DFT results

Q: What does HSE06 give for Pb<sub>15</sub>TiO<sub>17</sub> in Pmm2, No. 25?
A: The calculated bandgap energy is 2.17 eV.

Q: What does r2SCAN give for Ba<sub>2</sub>Hf<sub>3</sub>O<sub>8</sub> in C2/m, No. 12?
A: The calculated bandgap energy is 4.70 eV.

Q: What does HSE06 give for RuTe2 in Pa-3?
A: The calculated bandgap energy is 0.72 eV.
As measured, it has a band gap of 0.39 eV (single crystal, optical absorption).

Q: What does r2SCAN+rVV10 give for La<sub>2</sub>NiSb in Pnma, No. 62?
A: The calculated bandgap energy is 0.00 eV.

Task: estimate the HSE06 result for kappa-Al<sub>2</sub>O<sub>3</sub>.
Answer: calculated bandgap energy 7.00 eV
In the lab, Al2O3 (α, R-3c) shows a band gap of 8.7 eV (single crystal).

Q: What does DD-r2SCANH give for Ca<sub>2</sub>BeSi<sub>2</sub>O<sub>7</sub> in P-42<sub>1</sub>m, No. 113?
A: The calculated bandgap energy is 8.92 eV.

Q: What does HSE06 give for SiSeS in P2<sub>1</sub>/c, No. 14?
A: The calculated bandgap energy is 3.58 eV.

Q: What does HSE06 give for SrCa3Ti4O12 in Pm?
A: The calculated bandgap energy is 3.86 eV.

Q: What does r2SCAN give for PaPt<sub>5</sub> in P-3m1, No. 164 (non-spin-polarized)?
A: The calculated bandgap energy is 0.00 eV.

Task: estimate the r2SCAN result for ScCrB<sub>4</sub> in Pbam, No. 55.
Answer: calculated bandgap energy 0.00 eV

Q: What does an optimally tuned hybrid with spin-orbit coupling give for Ba3Ge2S7 in P21/c?
A: The calculated bandgap energy is 4.24 eV.

Q: What does r2SCAN give for SrMg<sub>3</sub>Zn<sub>12</sub>S<sub>16</sub> in I-43m, No. 217?
A: The calculated bandgap energy is 2.75 eV.

Task: estimate the HSE06 result for (NH<sub>4</sub>)<sub>2</sub>Mg<sub>3</sub>(SO<sub>4</sub>)<sub>3</sub>(OH)<sub>2</sub>·2H<sub>2</sub>O in Cmc2<sub>1</sub>, No. 36.
Answer: calculated bandgap energy 7.23 eV

Task: estimate the r2SCAN result for HfMn2Ga5 in I4/mmm.
Answer: calculated bandgap energy 0.00 eV

Task: estimate the G0W0 with spin-orbit coupling result for orthorhombic SrSnO<sub>3</sub> in Pnma, No. 62.
Answer: calculated bandgap energy 4.09 eV
In experiments on it, the band gap is 4.16 eV.

Q: What does HSE06 give for KSr4(BO3)3 in Ama2?
A: The calculated bandgap energy is 6.00 eV.
Experiment gives it an optical gap of 3.91 eV (powder, 298 K, diffuse reflectance).

Task: estimate the r2SCAN+rVV10 result for Bi<sub>3</sub>Te<sub>2</sub>Se<sub>2</sub> in C2/m, No. 12.
Answer: calculated bandgap energy 0.00 eV

Task: estimate the PBEsol result for TiNb<sub>2</sub> in Cmcm, No. 63.
Answer: calculated bandgap energy 0.00 eV

Q: What does r2SCAN give for Sc<sub>4</sub>SiS<sub>3</sub> in I4/mmm, No. 139?
A: The calculated bandgap energy is 0.00 eV.

Task: estimate the r2SCAN+rVV10 result for Nb<sub>5</sub>Te in P2/m, No. 10 (non-spin-polarized).
Answer: calculated bandgap energy 0.00 eV

Q: What does DD-r2SCANH with spin-orbit coupling give for ZnHfF<sub>6</sub> in Fm-3m, No. 225?
A: The calculated bandgap energy is 12.47 eV.

Task: estimate the B3LYP result for ordered Mg<sub>0.0625</sub>Cd<sub>0.9375</sub>Se in Im-3m, No. 229.
Answer: calculated bandgap energy 0.55 eV

Q: What does HSE06 give for NdB<sub>3</sub>O<sub>6</sub> in C2/c, No. 15 (remark: 4f levels left out)?
A: The calculated bandgap energy is 7.38 eV.

Task: estimate the r2SCAN result for Rb<sub>2</sub>Au<sub>12</sub>Sn<sub>7</sub> in P-6, No. 174.
Answer: calculated bandgap energy 0.00 eV